Calculated properties

crystal & symmetry & system & method & result & expt. \\
\hline
ZnTe & F-43m & - & PET-MAD-S 1.6 (machine-learned potential) & V/N 28.5 Å^3/atom & volume = 28.22 Å³/atom (diffraction) \\
Zr2SnPtS8 & P3m1, No. 156 & in the unit cell of Zr2SnPtSe8 & r2SCAN+D3(BJ) & calculated min. direct gap 1.442 eV & - \\
alpha-Al4SiC4 & - & [11-20] axis strained uniaxially by +1.5% & r2SCAN meta-GGA & energy difference ΔE with respect to the unstrained lattice 2.594 meV/atom; uniaxial stress (tension positive) 4.899 GPa & - \\
Ag2Cu3Ge & R-3m & - & PET-OMat-S (machine-learned potential) & G_Hill 37.44 GPa; modulus of elasticity (Hill average) 100.4 GPa; second-order elastic constant C11 148.9 GPa; second-order elastic constant C12 81.31 GPa; second-order elastic constant C13 75.86 GPa; second-order elastic constant C33 188.9 GPa & - \\